Calculated properties

Within rev-vdW-DF2, GaAlBN3 (space group P3m1) is found to have a mh* (harmonic average over directions) of 0.756 mₑ. Within DFT-PBE, InGa2Al3N6 (space group Cm) is found to have a calculated smallest valence-to-conduction band gap at the same k-point of 1.963 eV. Within PBEsol+D3, Mg2CdZn3O6 (space group P3m1) (biaxially strained by +1% in the (11-20) plane) is found to have a V/N of 10 Å^3/atom. Pb2ZrTiO6 (space group R3m) (biaxially strained by -1% in the (0001) plane) was studied in DFT (LDA), where its mh* (harmonic average over directions) equals 0.610 mₑ. Within DFT (LDA), ThCr2Si2-type BaCo2As2 (space group I4/mmm) (no spin) (remark: doubtful) is found to have an electronic density of states near the Fermi level (within about 0.4 eV) of 0.873 states/eV per atom. Within PET-OMAD-S+D3(BJ) (machine-learned potential), ordered Ge0.25Si0.75O2 (space group Cmmm) (biaxially strained by -1.6% in the (001) plane) is found to have a V/N of 8 Å^3/atom. Ba2TiSnO6 (space group P4mm) (+3% axial strain along [110] at fixed cross-section) was studied in PET-MAD-S 1.6+D3(BJ) (machine-learned potential), where its energy relative to the unstrained structure equals 10.43 meV/atom and its uniaxial normal stress (compression negative) equals 7.850 GPa. Within WC, CoNiO2 (space group R-3m) is found to have a calculated band gap of 0.0 eV. ordered Sn0.125Si0.875C (space group P3m1) was studied in GLLB-SC, where its mh* (harmonic average over directions) equals 0.668 mₑ. Sr2HfTiO6 (space group Amm2) (biaxially strained by +1.5% in the (001) plane) was studied in DFT-r2SCAN, where its V/N equals 13 Å^3/atom. Within DFT (LDA), a sheet of SnGeTe2 (+4% biaxial strain in its plane) (remark: doubtful) is found to have a VBM depth below vacuum of 4.6 eV. Within DFT-PBE, Sc5Ga2N7 (space group C2/m) (using the Sc5In2N7 cell parameters) is found to have a ⟨dNN⟩ of 2.236 Å and a Ga-site bond length averaged over the 6 nearest neighbours of 2.262 Å. Within DFT-PBEsol, ZrMoSiGe (space group Pmmm) (at 3 GPa) is found to have an electronic density of states near the Fermi level (within about 0.2 eV) of 0.544 states/eV per atom and an average Fermi velocity of 5.549 10⁵ m/s. ordered Sc0.6Al0.4N (space group R-3m) was studied in DFT-PBEsol, where its conduction-band effective mass equals 0.32 mₑ. Li2CdGe (space group Fm-3m) was studied in PET-MAD-S 1.6 (machine-learned potential) (remark: without LO-TO splitting), where its highest phonon wavenumber at q = 0 (without LO–TO splitting) equals 335 cm^-1. AlInGa2O6 (space group R3) was studied in SevenNet-l3i5 (machine-learned potential) (remark: without LO-TO splitting), where its highest phonon wavenumber at q = 0 (without LO–TO splitting) equals 653 cm^-1. zinc-blende HfC was studied in DFT-HSE06, where its calculated smallest valence-to-conduction band gap at the same k-point equals 0.973 eV. rock-salt GeS (space group Fm-3m) was studied in DFT-PBE, where its V/N equals 20 Å^3/atom. Experiment gives GeS (Pnma) a volume of 20.54 Å³/atom (diffraction). W4Mo3N7 (space group P-6m2) (biaxially strained by -2.4% in the (11-20) plane) was studied in DFT-PBEsol, where its electronic density of states near the Fermi level (within about 0.4 eV) equals 0.517 states/eV per atom, its energy relative to the unstrained structure equals 30.61 meV/atom and its mean in-plane normal stress in the tension-positive convention equals -20.67 GPa. Within PET-MAD-S 1.6 (machine-learned potential), ordered Si0.5Sn0.5 (space group Fmmm) is found to have a V/N of 29 Å^3/atom. CsNa2CuS2 (space group P4mm) was studied in DFT-PBEsol, where its mh* (harmonic average over directions) equals 1.075 mₑ. Within GFN1-xTB (tight binding), ordered W0.875Mo0.125 (space group P-4m2) (+2% uniaxial strain parallel to [110]) is found to have an energy relative to the unstrained structure of 3.169 meV/atom and a uniaxial normal stress (compression negative) of 2.685 GPa. Within rev-vdW-DF2, HfPtS2Se2 (space group P-3m1) is found to have a D_calc of 7.426 g/cm^3, a ⟨dNN⟩ of 2.536 Å, an a-axis lattice constant of 3.672 Å, a c-axis lattice parameter of 11.41 Å and a Hf-site bond length averaged over the 6 nearest neighbours of 2.557 Å. tetragonal CsO2 (space group I4/mmm) was studied in DFT (LDA) (remark: without LO-TO splitting), where its highest phonon wavenumber at q = 0 (without LO–TO splitting) equals 1204 cm^-1. In the lab, it shows a highest zone-centre phonon of 1136 cm⁻¹ (single crystal, Raman).